First-principles data

With DFT-PBE, we obtain for BaAl4Se7 in Pc a calculated smallest direct band-gap energy Eg,dir of 2.45 eV.
With DD-r2SCANH with spin-orbit coupling, we obtain for Na2In2SiS6 in Cc (on the r2SCAN structure) a calculated smallest direct band-gap energy Eg,dir of 4.36 eV. Measurements on it find a band gap of 3.27 eV (monoclinic).
With MS2, we obtain for Ag2MoI4O14 in C2/c a calculated smallest direct band-gap energy Eg,dir of 2.11 eV.
Calculations on rock-salt BaSe in Fm-3m (on the r2SCAN+rVV10 structure) with G₀W₀@r2SCAN, plus r2SCAN's shift by spin-orbit coupling yield a calculated smallest direct band-gap energy Eg,dir of 3.65 eV. Experimentally, it has a smallest direct gap of 3.66 eV (NaCl type, single crystal, 2 K, direct gap at X point).
With an optimally tuned hybrid with spin-orbit coupling, we obtain for Tl2CdSnSe4 in I-42m, no. 121 (at the r2SCAN+rVV10 geometry) a calculated smallest direct band-gap energy Eg,dir of 1.06 eV. Measurements on Tl2CdSnSe4 (I-42m) find a band gap of 1.39 eV (optical).
Calculations on Tl6SI4 in P4/mnc, no. 128 (at the r2SCAN+rVV10 geometry) with LC-ωPBE yield a calculated smallest direct band-gap energy Eg,dir of 5.97 eV. As measured, it has a band gap of 2.04 eV (direct).
Calculations on SrBi2O6 in P-31m, no. 162 (based on the r2SCAN crystal structure) with HSE06 with spin-orbit coupling yield a calculated smallest direct band-gap energy Eg,dir of 2.94 eV.
Calculations on SbTeI in C2/m, no. 12 (at the r2SCAN+rVV10 geometry) with LC-ωPBE yield a calculated smallest direct band-gap energy Eg,dir of 5.57 eV.
With DFT-HSE06, we obtain for ferroelectric Sn2P2S6 (based on the r2SCAN crystal structure) (remark: it relaxed far from the starting structure) a calculated smallest direct band-gap energy Eg,dir of 2.90 eV.
With OFR2, we obtain for Ag2GeS3 in Cmc21 a calculated smallest direct band-gap energy Eg,dir of 0.77 eV. When it is measured, the smallest direct gap is 2.13 eV (powder, UV-vis diffuse reflectance).
With B3LYP, we obtain for La4FeSb2Se10 in Pbcm, no. 57 a calculated smallest direct band-gap energy Eg,dir of 2.27 eV.
Calculations on BaHgS2 in Pmc21, no. 26 with HSEsol yield a calculated smallest direct band-gap energy Eg,dir of 2.01 eV.
Calculations on In6S7 in P21/m, no. 11 (based on the r2SCAN crystal structure) with r2SCAN with spin-orbit coupling yield a calculated smallest direct band-gap energy Eg,dir of 0.46 eV. Measurements on it find a band gap of 0.64 eV (single crystal, electrical conductivity and Hall coefficient against temperature).
With SCAN, we obtain for Cs2AgBiCl6 double perovskite in Fm-3m, no. 225 a calculated smallest direct band-gap energy Eg,dir of 3.05 eV.
Calculations on BaHo2CuO5 in Pnma with DFT-PBEsol (remark: 4f levels left out) yield a calculated smallest direct band-gap energy Eg,dir of 0.77 eV.
Calculations on La2O2Te in I4/mmm (on the r2SCAN structure) with CAM-B3LYP yield a calculated smallest direct band-gap energy Eg,dir of 5.81 eV.